Simulation summary

tetragonal Cu2AlBO4 (I-4) by DFT (r2SCAN) -> E_f -1.86 eV per atom
BeSnN2 (I-42d) by DFT (r2SCAN) -> volume per atom 11.0 Å³/atom
orthorhombic BaPtIn2 (0 1 0) surface (Cmcm) by DFT (r2SCAN) -> surface energy γ 0.61 J/m²
scheelite-type yttrium chromate(V) by the RPA on the spins' coupling (on r2SCAN+U's orbitals) -> RPA energy gain of ferromagnetic over antiparallel alignment -8 meV per magnetic atom
FePt6Zn (P4/mmm) by PBEsol+DMFT at 600 K with a fixed double counting, paramagnetic -> computed paramagnetic-phase band gap from dynamical mean-field theory 0.0 eV, largest DMFT instantaneous on-site magnetic moment (z component) 3.02 Bohr magnetons, DMFT persistent local moment 2.87 Bohr magnetons
antiperovskite Y3TlC (Pm-3m), (110) surface by DFT (r2SCAN) -> surface energy γ 1.34 J/m²
Ba3In2O6 (I4/mmm) by HSE06, with r2SCAN's spin-orbit correction -> computed absorber band gap in the cell 2.10 eV; vs experiment: band gap 2.8 eV (tetragonal, powder)
monoclinic PrEr3S6 (P21/m) by hybrid DFT (HSE06) (remark: 4f moments left out) -> magnetic moment 0.00 Bohr magnetons per atom
rhombohedral Sr3Y4O9 (R3) by r2SCAN+rVV10 -> shear modulus 51 GPa, E-modulus 134 GPa
orthorhombic Ag3AsSe4 (Pmn21) by DFT (r2SCAN) (remark: the crystal is unstable) -> energy release (−ΔE) on reactive uptake of O2 4.52 eV per molecule
zircon-type yttrium arsenate (I41/amd) by AFQMC on cohesion (with the RPA's size correction) -> AFQMC cohesive energy 5.77 eV per atom, proportion of the cohesion energy arising from correlation effects 38 %
tetragonal hafnium germanate (I41/a) by DFT (r2SCAN) -> ρ 8.44 g cm⁻³, decomposition energy (negative if stable) -18 meV/atom, E_coh 6.43 eV per atom
orthorhombic NbNiAs2 (Pnma) by r2SCAN+rVV10 -> magnetic moment 0.00 Bohr magnetons per atom
trigonal Mn5Co6Ge (01-14) surface (P-3m1) by DFT (r2SCAN) -> E_vac − E_F 4.42 eV
rhombohedral Ca4NH5 (R-3m) by hybrid DFT (HSE06) -> computed minimum direct band gap 3.07 eV
Ni5Ir3 (Cmmm) by DFT-PBEsol -> shear modulus 132 GPa, E-modulus 343 GPa
rhombohedral Mn2FeNbO6 (R3) by a learned potential, quasi-harmonic to first order, on a structure that the potential relaxed and DFT didn't -> average linear thermal expansion coefficient at 300 K (machine-learning potential) 7.3 10⁻⁶/K, average linear CTE (300–1000 K, MLIP) 8.6 10⁻⁶/K, Grüneisen parameter γ at 300 K (MLIP) 1.24, (∂P/∂T)_V at 300 K from a machine-learned interatomic potential 3.65 MPa/K, linear thermal expansion coefficient along the a axis at 300 K from a machine-learning potential 7.7 10⁻⁶/K, linear thermal expansivity parallel to b at T = 300 K (machine-learned force field) 7.7 10⁻⁶/K
tetragonal Mg2SnSiAs4 (I-4) by r2SCAN+rVV10 -> volume per atom 25.2 Å³/atom
monoclinic Mg2Ni7 (0 2 1) surface (C2/m) by DFT-PBEsol -> surface energy γ 2.10 J/m²
tetragonal SmCoAsO (P4/nmm) by DFT (r2SCAN) (remark: 4f moments left out; the magnetic order is undecided) -> magnetic moment 0.14 Bohr magnetons per atom
tetragonal Tb2NiGa4Ge2 (I4/mmm) by DFT (r2SCAN) (remark: 4f levels left out) -> computed VBM–CBM gap 0.00 eV
CuPt-ordered Ga2AsP by DFT (r2SCAN) -> energy release (−ΔE) on reactive uptake of O2 6.43 eV per molecule, first-step O2 uptake by mass 26.1 %
orthorhombic thulium nickelate (Pnma) by r2SCAN+DMFT at 600 K (remark: 4f levels left out) -> magnetic-ion share of the DOS at whichever edge of that gap has the smaller share 11 %
monoclinic LiCa2Si2 (C2/m), compare: mixture by PBEsol against the same mixture relaxed again -> formation energy with respect to competing phases (PBEsol) 35 meV/atom
orthorhombic AgCd2InS4 (Pmn21) by r2SCAN+rVV10 -> shear modulus 15 GPa, E-modulus 41 GPa
orthorhombic HfV2O6 (Pbcn), bands: r2scan by DFT (r2SCAN) -> frontier d-band width W 1.60 eV, maximum hopping amplitude t_max of the frontier d bands 0.332 eV, variation in orbital energy among the frontier d orbitals 0.48 eV
cubic Ga8Bi7Sb (F-43m) by r2SCAN+rVV10 -> volume per atom 31.1 Å³/atom
TaRe (Pm-3m), (210) surface by DFT (r2SCAN) -> E_vac − E_F 4.18 eV
tetragonal dicobalt boride (I4/mcm) by r2SCAN, at 300 K with vibrations -> r2SCAN volume at 300 K including vibrational effects 8.70 Å³/atom; vs experiment: volume 8.85 Å³/atom (diffraction)
monoclinic germanium arsenide by hybrid DFT (HSE06) -> computed VBM–CBM gap 0.74 eV; vs experiment: band gap 0.8 eV (monoclinic layered, single crystal, 77 K, scanning tunnelling spectroscopy)
anti-K2NiF4-type Ca4As2O by DFT (r2SCAN) -> E_f -1.95 eV per atom
trigonal Mg2VO3 (P-3m1) by DFT (HSE06) -> HSE06 band gap before the G0W0 quasiparticle correction 3.14 eV